- Ca2SeTe (P-6m2): HSE06 calculated bandgap energy 3.13 eV
- zinc-blende InN: r²SCAN length of lattice vector a 5.004 Å, theoretical density 6.828 g/cm3, mean nearest-neighbour (NN) spacing 2.167 Å, average distance d_avg from In to the 4 nearest atoms 2.167 Å [experimental value: a = 4.98 Å (cubic, 300 K), density = 6.97 g/cm³ (cubic, X-ray)]
- Ga4PSb3 (Cm): LDA DOS near EF (about ±0.2 eV) 0.037 states/eV per atom
- ordered AlP0.25As0.75 (R3m, No. 160), under biaxial strain of +2% in the (0001) plane: MS-PBEl E_strain 9.384 meV per atom, average of the two in-plane principal stresses (tension taken as positive) 3.238 GPa
- MoP2 (C2/m): HSE06 (remark: without LO-TO splitting) ω_max(Γ) 511 cm^-1
- Ag3SO4F (P-43m, No. 215): PBEsol electron effective mass 0.41 mₑ
- YNbN2 (R-3m, No. 166): HSE06 (remark: without LO-TO splitting) ω_max(Γ) 557 cm^-1
- ordered AlAs0.2Sb0.8 (I-4m2, No. 119): r²SCAN (remark: without LO-TO splitting) ω_max(Γ) 351 cm^-1
- Ag2PbCdCl6 (R3, No. 146): HSE06 (remark: without LO-TO splitting) ω_max(Γ) 242 cm^-1
- SrGa2S2Se2 (Cccm, No. 66): SG4 calculated bandgap energy 2.16 eV
- BaNiSn3 (I4mm, No. 107), cell parameters taken from SrNiSn3: HSE06 calculated bandgap energy 0.00 eV
- In3Al4P4As3 (R3m): PET-OMat-S (machine-learned potential) (remark: without LO-TO splitting) ω_max(Γ) 435 cm^-1
- SrPtP (P63/mmc): PBEsol (remark: without LO-TO splitting) ω_max(Γ) 318 cm^-1
- ScBiO3 (Cc, No. 9), under biaxial strain of +1.5% in the (001) plane: PBEsol lowest q = 0 optical phonon frequency ν_opt (minus sign if imaginary) 27.68 cm^-1
- TaAgGe2 (P4/nmm, No. 129): PBEsol bulk resistivity at room temperature 50.3 μΩ·cm
- Fe2CoIr6 (P-31m, No. 162), under biaxial strain of +1.5% in the (0001) plane: PBEsol+SOC DOS near EF (about ±0.2 eV) 1.040 states/eV per atom, largest local spin magnetic moment μ_spin 2.504 μ_B, largest absolute orbital contribution to an atom's magnetic moment 0.102 μ_B
- CsPbAlCl6 (P312, No. 149): MACE-MPA-0+D3(BJ) (machine-learned potential) lowest q = 0 optical phonon frequency ν_opt (minus sign if imaginary) -37.45 cm^-1
- ScAsO4 (Pbcn, No. 60): GAM average electronic part of the relative permittivity 4.469, long-wavelength refractive index n∞ averaged over polarisation directions 2.114
- YGaN2 (P-4m2, No. 115): PET-MAD-S 1.6 (machine-learned potential) lowest q = 0 optical phonon frequency ν_opt (minus sign if imaginary) 176.7 cm^-1
- Rb2ZrF6 (Fm-3m, No. 225): r²SCAN calculated bandgap energy 7.78 eV
- KLaIn2Br6 (R3, No. 146): HSE06 Debye temperature ΘD from the average sound velocity 90.91 K
- CsCl-type YCu: PBEsol DOS near EF (about ±0.4 eV) 0.709 states/eV per atom, modulus of rigidity (Hill average) 38.27 GPa, Hill-averaged Young's modulus 98.64 GPa, elastic modulus C11 124.8 GPa, elastic modulus C12 54.26 GPa, elastic modulus C44 40.41 GPa [experimental value: C11 = 116 GPa, C12 = 47.7 GPa, C44 = 32.3 GPa (300 K, experiment quoted from Morris et al. 2004)]
- Ti2PdAg (Fm-3m, No. 225), cell parameters taken from Sc2PdAg: HSE06 DOS near EF (about ±0.2 eV) 0.483 states/eV per atom, spin polarization P close to the Fermi level -16.28 %, largest local spin magnetic moment μ_spin 1.285 μ_B
- Nb4PdAg (Cmmm, No. 65): MACE-MPA-0 (machine-learned potential) bulk modulus 160 GPa
- PtIr2Cu3 (P-6m2, No. 187): MACE-MPA-0 (machine-learned potential) (remark: without LO-TO splitting) ω_max(Γ) 213 cm^-1
- BaRh2Ge2 (I4/mmm, No. 139), cell parameters taken from BaAg2Ge2: r²SCAN calculated bandgap energy 0.00 eV
- SrCoSi (P4/nmm, No. 129): rev-vdW-DF2 DOS near EF (about ±0.2 eV) 0.573 states/eV per atom
- Na2CdGeTe2Se2 (C2, No. 5): BLYP+D3(BJ) (remark: doubtful: it relaxed to a cell whose proportions differ from the given one's by over 8%) electron effective mass 0.13 mₑ
- Ni2CuSn (I4/mmm, No. 139), under biaxial strain of -1% in the (001) plane: r²SCAN length of lattice vector a 3.819 Å, lattice parameter c 7.066 Å, theoretical density 9.657 g/cm3, mean nearest-neighbour (NN) spacing 2.601 Å, d_min(Cu–first shell) 2.601 Å, maximum distance from Cu to its first-shell neighbors 2.700 Å
- Rb3Br2Cl (Cmcm, No. 63): LDA (remark: doubtful: it includes the strain energy of another functional's geometry) ΔHf -1.99 eV/atom
- SrAu5Zn (I-4m2, No. 119): PET-OMat-S (machine-learned potential) ΔHf -0.44 eV/atom
- Rb2Li4PSb (Pmm2, No. 25): PBEsol (remark: doubtful) average electronic part of the relative permittivity 6.265, long-wavelength refractive index n∞ averaged over polarisation directions 2.503